When C34H16 in P2_1/c, no. 14 is calculated with SCC-DFTB+LJ (tight binding), the electron band mass is 7.94 m_e.
We ran PET-OMat-S+D3(BJ) (machine-learned potential) on BiSr2SbO4BrCl in Pm, no. 6 (at a pressure of 8 GPa) and found that its average volume per atom is 19.0 Å3/atom.
We ran HISS on AlCo5 in P4/mmm, no. 123 (lattice fixed to that of Pt5Al) and found that its calculated energy gap is 0.00 eV.
When ordered Ga0.25Al0.75P in Pmm2, no. 25 (+1.5% (100) biaxial strain) is calculated with DD-RSH-CAM, the calculated minimum direct energy gap is 2.268 eV.
We ran HSE on Sc2GaN3 in Cmcm, no. 63 and found that its calculated energy gap is 2.22 eV.
When IrFeCaGe2 in I-4m2, no. 119 (+0.75% (100) biaxial strain) is calculated with r²SCAN, the DOS within ~0.2 eV of E_F is 0.525 states/eV per atom, the spin polarization near the Fermi level is -9.24 %, the largest on-site spin moment is 2.815 Bohr magnetons, the E_strain is 1.084 meV per atom and the mean biaxial stress (tension positive) is 1.337 GPa.
When Ge5SnS5Te in P3m1, no. 156 is calculated with SevenNet-l3i5 (machine-learned potential), the bulk modulus B_0 is 13 GPa.
We ran SevenNet-0 (machine-learned potential) on TiMgO3 in P4mm, no. 99 (remark: doubtful: the cell is unstable against strain in DFT) and found that its c11 is 157.2 GPa, its c12 is 26.56 GPa, its c13 is 28.28 GPa, its c33 is 59.45 GPa and its c44 is -546.5 GPa.
When ZnIrY2 in P4/mmm, no. 123 is calculated with r2SCAN-L, the average volume per atom is 21.3 Å3/atom.
When Ir8ReMn in P4/m, no. 83 (++− spin pattern) is calculated with WC, the largest on-site spin moment is 2.409 Bohr magnetons.
We ran r²SCAN on YAu2Cu3O6 in C2/m and found that its average volume per atom is 15.0 Å3/atom.
We ran RPA@r2SCAN on Ag2Ca in P6/mmm, no. 191 and found that its heat of formation is -0.20 eV per atom. When Ag2Ca (KHg2 type, Imma) is measured, the formation enthalpy is -72.31 kJ/mol (solution calorimetry).